Simulation summary

According to DFT (PBEsol), the (001) monoclinic Cu₂Co surface (P2/m) (film 18.5 angstroms in thickness) has a density of states within about 0.2 eV of the Fermi level of 0.949 states/eV per atom, a spin polarisation near the Fermi level of -63.93 % and a largest spin moment on one atom of 1.607 μB. At the r2SCAN+rVV10 level, the (100) tetragonal CrRb₂Cl₄ surface (I4/mmm) (film 5.0 angstroms in thickness) shows a magnetic moment of 0.6 μB/atom. According to rMS-RPBEl, FeGe (Pm-3m) has a theoretical band gap of 0.0 eV. Experimentally, FeGe (hexagonal kagome (CoSn type), P6/mmm) has a band gap of 0 eV (metallic, no gap). According to r2SCAN meta-GGA, Ta on the Pd site in trigonal In₃Pd₂ (P3̄m1) (site fraction 1/12) has a density of states within about 0.4 eV of the Fermi level of 0.346 states/eV per atom. According to rVV10, a 2D form of monoclinic ZrHf₃S₂Se₆ (Pm) (thickness 1 layer) has a theoretical smallest direct gap of 0.691 eV. At the r2SCAN+rVV10 level, a neutral vacancy on the Br sublattice (2-fold site) in orthorhombic SnBr₂ (Pnma) (24 atoms/cell) shows a net spin moment of the cell of 0.999 μB and a largest spin moment on one atom of 0.176 μB. According to SOGGA11, a neutral N interstitial in Sc2InN3 (Pmmm) (24-atom cell) has a net spin moment of the cell of 0.966 μB and a largest spin moment on one atom of 0.222 μB. According to r2SCAN meta-GGA, Zn on the Al site in tetragonal AlRh₉V₂ (P4/mmm) (site fraction 1/4) has a substitution energy of 1.4 eV. According to r2SCAN meta-GGA, Au on the Hf site (8-fold site) in hexagonal Hf₅Si₃ (P6₃/mcm) (site fraction 1/20) has a lattice constant a of 7.849 Å, a lattice constant c of 5.479 Å, a mean distance from the doped site to its 8 nearest neighbours of 2.799 Å and a change in volume per atom of -0.345 %. At the r2SCAN meta-GGA level, Sr2Au3Ga (Pmm2) shows a density of states within about 0.4 eV of the Fermi level of 0.498 states/eV per atom. According to MS2, cubic InPd₃ (Pm3̄m) has a volume of 16 Å³/atom. According to r2SCAN meta-GGA, the (001) tetragonal WSc surface (P4/nmm) (film 7.5 angstroms in thickness) has a surface energy of 0.8 J/m2. According to r2SCAN meta-GGA, Ti2Pd2GaSb (I-42d) (remark: doubtful: it includes the strain energy of another functional's geometry) has a formation energy of -0.7 eV/atom. At the TASK level, monoclinic Zn₃HgCd₂Se₆ (Cm) shows a theoretical widest gap near the Fermi level of 1.787 eV and a theoretical gap between filled and empty levels of 1.787 eV. According to HSE06 hybrid DFT, S on the Te site (site 1 of 2) in monoclinic Pb₈Se₅Te₃ (C2/m) (site fraction 1/9) has a substitution energy of 0.0 eV. According to HSE06 hybrid DFT, tetragonal GaCuZnBeSe₄ (I4̄) has a volume of 21 Å³/atom.